{"compound": "MgTiO3", "space_group": "P-1", "method": "HISS", "calculated Eg^dir [eV]": 6.235, "lab value": "MgTiO3 (geikielite, R-3): band gap = 3.7 eV"}
{"compound": "orthorhombic La2Rh2Ga", "space_group": "Cmce, no. 64", "method": "SOGGA", "density of states within about 0.4 eV of the Fermi energy [states/eV per atom]": 0.776}
{"compound": "hexagonal perovskite Ba5Nb4O15", "system": "Te_Nb (6-fold site), 1 of 4 replaced", "method": "DD-r2SCANH", "calculated largest Eg near the Fermi energy [eV]": 2.238, "calculated energy separation between the highest filled and lowest empty states [eV]": 1.845, "total spin magnetic moment of the cell [μB]": 1, "maximum local spin moment [μB]": 0.267, "lab value": "Ba5Nb4O15 (P-3m1): optical gap = 3.91 eV (at an unstated temperature, from the onset of diffuse reflectance, on a powder)"}
{"compound": "monoclinic USeO5", "space_group": "P21/m, no. 11", "system": "atomically thin sheet, 2-layer slab", "method": "HSE06+D3(BJ)", "calculated Eg^dir [eV]": 4.250}
{"compound": "tetragonal MnCo3Al4", "space_group": "P4/mmm, no. 123", "system": "(110) face, 4.0-Å-thick slab", "method": "GGA-PBEsol", "WF [eV]": 4.7}
{"compound": "orthorhombic AgPS", "space_group": "Pnma, no. 62", "system": "(100) face, 5.9-Å-thick slab", "method": "HISS", "electron affinity (EA) [eV]": 4.3}
{"compound": "tetragonal Ni4Mn3Fe", "space_group": "I4/mmm, no. 139", "method": "PET-OMat-S (machine-learned potential)", "remark": "doubtful: it relaxed to a cell whose proportions differ from the given one's by over 8%", "K0 [GPa]": 138}
{"compound": "TaMo8", "space_group": "I4/mmm", "system": "(110) surface, 6.7 Å film", "method": "GGA-PBEsol", "surface energy σ [J/m2]": 3.2}
{"compound": "tetragonal Sr2VInAl2S8", "space_group": "P-42m, no. 111", "method": "HSE", "D_calc [g/cc]": 3.100, "average nearest-neighbor distance [Å]": 2.403, "a [Å]": 7.509, "c-axis lattice parameter [Å]": 6.189, "mean bond length at the V site for 4-fold coordination [Å]": 2.343, "mean bond length at the In site for 4-fold coordination [Å]": 2.464}
{"compound": "C15 TaCr2", "system": "Mg_Ta, 1 of 8 replaced", "method": "HSE", "density of states within about 0.4 eV of the Fermi energy [states/eV per atom]": 0.463}
{"compound": "chalcopyrite copper gallium selenide", "method": "AK13", "calculated largest Eg near the Fermi energy [eV]": 0.946, "calculated energy separation between the highest filled and lowest empty states [eV]": 0.946, "lab value": "band gap = 1.64 eV"}
{"compound": "rhombohedral Cs2K2HgSb2", "space_group": "R-3m, no. 166", "system": "(11-20) face, 12.2-Å-thick slab", "method": "HSE", "E_vac − E_VBM [eV]": 3.0}
{"compound": "NbCrW2Os12", "space_group": "P3m1", "method": "DFT-LDA", "density of states within about 0.4 eV of the Fermi energy [states/eV per atom]": 0.860}
{"compound": "cubic CaCuBi", "space_group": "F-43m, no. 216", "method": "r²SCAN", "density of states within about 0.2 eV of the Fermi energy [states/eV per atom]": 0.044}
{"compound": "NbAs2", "space_group": "C2/m", "system": "(100) surface, 16.3 Å film", "method": "DFT-LDA", "remark": "doubtful: it includes the strain energy of another functional's geometry", "surface energy σ [J/m2]": 1.8}
{"compound": "rhombohedral Na2CaSnBr6", "space_group": "R3, no. 146", "method": "r²SCAN", "a [Å]": 7.413, "c-axis lattice parameter [Å]": 20.05}
{"compound": "tetragonal Y3CuZnAg", "space_group": "I4/mmm, no. 139", "method": "HSEsol", "calculated energy gap [eV]": 0.0}
{"compound": "tetragonal sodium thioantimonate", "system": "(001) face, 10.8-Å-thick slab", "method": "HSE", "calculated energy gap [eV]": 3.3}
{"compound": "orthorhombic ordered Hg0.2Zn0.8S0.2Te0.8", "space_group": "Imm2, no. 44", "system": "(100) face, 8.5-Å-thick slab", "method": "HSE", "calculated Eg^dir [eV]": 2.412}
{"compound": "orthorhombic lead cyanamide", "space_group": "Pnma, no. 62", "system": "atomically thin sheet, 2-layer slab", "method": "DFT-LDA", "E_vac − E_VBM [eV]": 4.6}
{"compound": "BaZn", "system": "(110) film, about 11 Å thick, with Zr for the outermost Ba", "method": "MS-PBEl", "WF [eV]": 3.6}
{"compound": "orthorhombic Ca3FeN3", "space_group": "Cmcm, no. 63", "system": "(001) face, 9.9-Å-thick slab", "method": "HSE", "net magnetization [μ_B/atom]": 0.4}
{"compound": "tetragonal dinickel boride", "space_group": "I4/mcm, no. 140", "system": "Na_Ni, 1 of 16 replaced", "method": "GGA-PBEsol", "density of states within about 0.4 eV of the Fermi energy [states/eV per atom]": 0.608}
{"compound": "HfNbTi3C5", "space_group": "I4mm", "method": "HSE", "density of states within about 0.2 eV of the Fermi energy [states/eV per atom]": 0.167}
{"compound": "β-aluminium titanate", "space_group": "Cmcm, no. 63", "method": "DD-RSH-CAM", "calculated largest Eg near the Fermi energy [eV]": 6.683, "calculated energy separation between the highest filled and lowest empty states [eV]": 6.683}
{"compound": "triclinic ordered Ge1.5Si5.5C", "space_group": "P1, no. 1", "system": "B_C (next to 4 Si), 1 of 4 replaced", "method": "r²SCAN", "a [Å]": 3.628, "lattice constant b [Å]": 6.428, "c-axis lattice parameter [Å]": 12.79, "⟨dNN⟩ (dopant site, 4-fold coordination) [Å]": 2.085, "relative change in volume per atom [%]": 0.590}
{"compound": "hexagonal BaMoO3", "space_group": "P63/mmc, no. 194", "system": "Bi_Mo, 1 of 8 replaced", "method": "HSE", "remark": "doubtful: it includes the strain energy of another functional's geometry", "energy of substitution [eV]": 2.9}
{"compound": "monoclinic Mg2CdHg4Te7", "space_group": "Cm, no. 8", "system": "Se_Te (site 5 of 7), 1 of 21 replaced", "method": "HSE", "calculated largest Eg near the Fermi energy [eV]": 0.491, "calculated energy separation between the highest filled and lowest empty states [eV]": 0.491}
{"compound": "tetragonal Pt5TlAs", "space_group": "P4/mmm, no. 123", "system": "V_Tl⁰, 28-atom supercell", "method": "mTASK", "density of states within about 0.4 eV of the Fermi energy [states/eV per atom]": 0.432}
{"compound": "Pt5In", "system": "(010) film, about 12 Å thick, with Ni for the outermost Pt", "method": "HISS", "remark": "doubtful", "WF [eV]": 3.6}
{"compound": "tetragonal Sr2Pd4As3", "space_group": "I-4m2, no. 119", "system": "(100) face, 6.4-Å-thick slab", "method": "r²SCAN", "calculated energy gap [eV]": 0.0}
{"compound": "tetragonal ScSbTe", "space_group": "I4/mmm, no. 139", "system": "(100) face, 10.3-Å-thick slab", "method": "GGA-PBEsol", "WF [eV]": 4.5}